Simulation summary

γ-CuBr by PBEsol => volume per atom 22.1 Å³ per atom [experiment: volume 23.09 Å³/atom (diffraction)]
spinel CoV2O4, neutral interstitial lithium (Li_i), 28 atoms/cell by PBEsol (remark: doubtful) => largest displacement of a host atom 0.361 Å